First-principles data

At the HSE06@PBE level, Zn2GeSiN4 (space group P21, No. 4) (uniaxial strain ∥ [100]: -3%, transverse dimensions constant) shows a computed band gap of 4.05 eV.

According to rigid-ion Morse (force field), FeAlO3 (space group R32, No. 155) (pressurized to 6 GPa) has a volume per atom of 8.7 A^3/atom. As measured, FeAlO3 (Pna21) at ambient pressure has a volume of 9.85 Å³/atom (298 K, diffraction).

According to GGA-PBE, ZrTi2NbSi8 (space group Pm, No. 6) has a volume per atom of 15.1 A^3/atom.

According to MACE-MPA-0 (machine-learned potential), Y2ScGaN4 (space group R3m, No. 160) has a C44 of 80.50 GPa, a Poisson's ratio (Hill) of 0.297, a speed of sound (longitudinal, polycrystalline) of 7.014 km/s, a polycrystalline transverse sound velocity of 3.767 km/s and a Debye temperature from elastic constants of 537.6 K.